DFT results

Q: What does rVV10 give for MgThBr6 in #12?
A: The atomic volume is 32.7 Å^3/atom.

Task: estimate the PET-OMat-S+D3(BJ) (machine-learned potential) result for GeSbSe3 in R-3 (+1% uniaxial strain along [1-100]).
Answer: atomic volume 26.1 Å^3/atom

Q: What does DFT-r2SCAN give for LiZn2ScSe4 in I-42m (at 0.5 GPa)?
A: The atomic volume is 24.1 Å^3/atom.

Q: What does DFT-r2SCAN give for Ba2Au3Ga in #25?
A: The atomic volume is 28.2 Å^3/atom.

Q: What does DFT-HSE06 give for Nb2MoCo in P4/mmm (+3.6% uniaxial strain along [001])?
A: The atomic volume is 16.0 Å^3/atom.

Task: estimate the DFT-PBEsol result for Mg2C in Fm-3m (+1.5% biaxial strain in the (110) plane).
Answer: atomic volume 13.6 Å^3/atom

Task: estimate the MACE-MPA-0+D3(BJ) (machine-learned potential) result for Be2Hg4TeSe5 in Cm.
Answer: atomic volume 25.3 Å^3/atom

Q: What does DFT-PBEsol give for VPt2Al in #225?
A: The atomic volume is 14.5 Å^3/atom.

Task: estimate the DFT-PBEsol result for Mg2HgZn2Se5 in #119.
Answer: atomic volume 25.1 Å^3/atom

Q: What does optB88-vdW give for B2BrI5 in #6 (under an applied pressure of 6 GPa)?
A: The atomic volume is 27.5 Å^3/atom.

Q: What does DFT-HSE06 give for MgSr2Zn in #225?
A: The atomic volume is 34.0 Å^3/atom.

Q: What does PET-OMat-S+D3(BJ) (machine-learned potential) give for ScCu2GaO4 in P-3m1 (at 12 GPa)?
A: The atomic volume is 11.1 Å^3/atom.

Task: estimate the DFT-PBEsol result for NiPd2Sn in #123.
Answer: atomic volume 14.7 Å^3/atom

Q: What does DFT-r2SCAN give for HfZr3N4Se2 in Cm?
A: The atomic volume is 15.3 Å^3/atom.

Q: What does DFT-PBEsol give for Ga2NP in #156 ((10-10) in-plane biaxial strain of +2.4%)?
A: The atomic volume is 16.0 Å^3/atom.

Task: estimate the DFT-PBEsol result for SrZnC2O6 in #148.
Answer: atomic volume 11.5 Å^3/atom

Q: What does mBEEF give for TiMoRu3Ir3 in #99?
A: The atomic volume is 13.8 Å^3/atom.

Task: estimate the r²SCAN+D3(BJ) result for Ca2In2S5 in #164.
Answer: atomic volume 24.9 Å^3/atom

Q: What does MACE-MPA-0+D3(BJ) (machine-learned potential) give for GaBiIn2S6 in #8?
A: The atomic volume is 23.6 Å^3/atom.

Q: What does MACE-MPA-0 (machine-learned potential) give for CoPtCu in Imm2?
A: The atomic volume is 13.0 Å^3/atom.

Task: estimate the DFT-HSE06 result for Ti2MoPt in P4/mmm.
Answer: atomic volume 15.5 Å^3/atom

Q: What does DFT-PBEsol give for Eu4Sb2O in I4/mmm?
A: The atomic volume is 26.9 Å^3/atom.

As measured, MgMoO4 (C2/m) has a volume of 13.23 Å³/atom (293 K, diffraction).
Task: estimate the PET-OMAD-S (machine-learned potential) result for wolframite-type magnesium molybdate.
Answer: atomic volume 10.9 Å^3/atom

Task: estimate the MACE-MPA-0 (machine-learned potential) result for CrCoNi2 in #123.
Answer: atomic volume 11.2 Å^3/atom